DFT results

* FeI2 (space group P-3m1): HSE06+D3 (remark: D3 may have made this false) ΔE<sub>f</sub> -0.7 eV atom⁻¹ [lab value: formation enthalpy -27 kcal/mol (298 K)]
* C15 Co<sub>2</sub>Zr (space group #227): r2SCAN ΔE<sub>f</sub> -0.2 eV atom⁻¹ [lab value: formation enthalpy -107 kJ/mol (298 K, direct synthesis calorimetry)]
* copper aluminum ditelluride (space group #122): r2SCANh ΔE<sub>f</sub> -0.5 eV atom⁻¹
* α-tin selenide: r2SCAN ΔE<sub>f</sub> -0.5 eV atom⁻¹ [lab value: formation enthalpy -88.7 kJ/mol (298.15 K)]
* InVO4 (space group Cmcm): vdW-DF3-opt2 ΔE<sub>f</sub> -2.2 eV atom⁻¹
* rocksalt calcium telluride: PBEsol ΔE<sub>f</sub> -1.7 eV atom⁻¹ [lab value: formation enthalpy -263.6 kJ/mol (B1, 298.15 K)]
* cubic calcium titanate: vdW-DF-cx ΔE<sub>f</sub> -3.3 eV atom⁻¹ [lab value: CaTiO3 (Pnma): formation enthalpy -1660.6 kJ/mol, or -3.4422 eV/atom (298 K)]
* hexagonal holmium manganite (space group #185): RPBE ΔE<sub>f</sub> -2.5 eV atom⁻¹
* FeSi2 (space group Cmce): PBE+D3 ΔE<sub>f</sub> -0.6 eV atom⁻¹ [lab value: formation enthalpy -19.4 kcal/mol (β-lebeauite, 298 K)]
* 7M weberite calcium pyrotantalate: HSE06+D3 ΔE<sub>f</sub> -3.2 eV atom⁻¹
* CASN (space group #9): PBE0 ΔE<sub>f</sub> -1.4 eV atom⁻¹
* thorium oxyselenide (space group #129): PBEsol ΔE<sub>f</sub> -3.0 eV atom⁻¹
* SnGeS<sub>3</sub> (space group #14): PBEsol ΔE<sub>f</sub> -0.4 eV atom⁻¹
* K<sub>2</sub>CeP<sub>2</sub>O<sub>8</sub> (space group #141): revTPSS ΔE<sub>f</sub> -2.6 eV atom⁻¹
* orthorhombic PdSe2 (space group Pbca): revTPSS ΔE<sub>f</sub> -0.2 eV atom⁻¹
* B2 RhGd: PBE ΔE<sub>f</sub> -0.8 eV atom⁻¹ [lab value: formation enthalpy -140 kJ/mol (give or take 0.022, by direct synthesis calorimetry)]
* full-Heusler SnVFe<sub>2</sub>: optB88-vdW ΔE<sub>f</sub> 0.0 eV atom⁻¹
* K2Hg3Sn2S8 (space group Aea2): r2SCAN ΔE<sub>f</sub> -0.7 eV atom⁻¹
* TlAsSe2 (space group P21/c, No. 14): OFR2 ΔE<sub>f</sub> -0.3 eV atom⁻¹
* half-Heusler LuPtBi (space group F-43m): B3LYP ΔE<sub>f</sub> -1.2 eV atom⁻¹
* PdGd (space group #63): optB88-vdW ΔE<sub>f</sub> -0.9 eV atom⁻¹ [lab value: formation enthalpy -165 kJ/mol, or -0.856 eV per atom (by direct synthesis calorimetry)]
* manganese metagermanate (space group #61): LAK ΔE<sub>f</sub> -2.0 eV atom⁻¹
* Heusler MnCo<sub>2</sub>Ge: revPBE ΔE<sub>f</sub> -0.2 eV atom⁻¹ [lab value: formation enthalpy -127 kJ/mol (give or take 0.031, at 298 K, by direct synthesis calorimetry)]
* Cs2Ba3(P2O7)2 (space group P212121): revPBE+D3 ΔE<sub>f</sub> -2.6 eV atom⁻¹
* AlB2-type hafnium diboride: revTPSS ΔE<sub>f</sub> -1.1 eV atom⁻¹ [lab value: formation enthalpy -80 kcal/mol (298 K)]
* rocksalt europium selenide (space group #225): r2SCAN0 ΔE<sub>f</sub> -2.4 eV atom⁻¹ [lab value: formation enthalpy -450.4 kJ/mol (298.15 K, derived from mean atomisation enthalpy, Knudsen effusion mass spectrometry)]
* iridarsenite (iridium diarsenide): r2SCAN ΔE<sub>f</sub> -0.6 eV atom⁻¹
* Tl6SeI4 (space group P4/mnc): vdW-DF2 ΔE<sub>f</sub> -0.7 eV atom⁻¹ [lab value: formation enthalpy -609.7 kJ/mol (298 K, EMF)]
* Co<sub>3</sub>Nb (space group #186): rVV10 ΔE<sub>f</sub> -0.1 eV atom⁻¹ [lab value: Co3Nb (phase not stated): formation enthalpy -14.1 kcal/mol (298 K)]
* orthorhombic palladium disulfide (space group #61): r2SCAN-L ΔE<sub>f</sub> -0.3 eV atom⁻¹ [lab value: formation enthalpy -78 kJ/mol (give or take 0.044, at 298 K)]
* chalcopyrite silver aluminum telluride: optB86b-vdW ΔE<sub>f</sub> -0.3 eV atom⁻¹
* Ag<sub>2</sub>KPS<sub>4</sub> (space group #121): B3LYP ΔE<sub>f</sub> -0.6 eV atom⁻¹